{"formula": "Pb4ZnS2Se3", "sg": "R-3m, #166", "xc": "HSE12s+SOC", "volume [Å³ per atom]": 25.8}
{"formula": "Ti2O", "sg": "P4_2/mnm, #136", "xc": "GGA-PBEsol", "volume [Å³ per atom]": 12.0}
{"formula": "PdNi4Cu4In3", "sg": "P3m1, #156", "case": "at 3 GPa", "xc": "GGA-PBEsol", "volume [Å³ per atom]": 13.1}
{"formula": "HfZr4N5", "sg": "I4/mmm, #139", "case": "+2.4% biaxial strain in the (001) plane", "xc": "r²SCAN", "volume [Å³ per atom]": 12.4}
{"formula": "RaMnSeO6", "sg": "P312, #149", "case": "at 6 GPa", "xc": "BEEF-vdW", "volume [Å³ per atom]": 13.9}
{"formula": "Ag3Ru4", "sg": "R-3m", "case": "-1% biaxial strain in the (0001) plane", "xc": "PET-MAD-S 1.6 (machine-learned potential)", "volume [Å³ per atom]": 14.8}
{"formula": "AlAsO4", "sg": "Cmcm, #63", "xc": "GGA-PBEsol", "volume [Å³ per atom]": 10.6, "experiment": "AlAsO4 (P3121): volume 13.66 Å³/atom (diffraction)"}
{"formula": "Ti2SnSiO8", "sg": "Imm2, #44", "xc": "r²SCAN", "volume [Å³ per atom]": 10.2}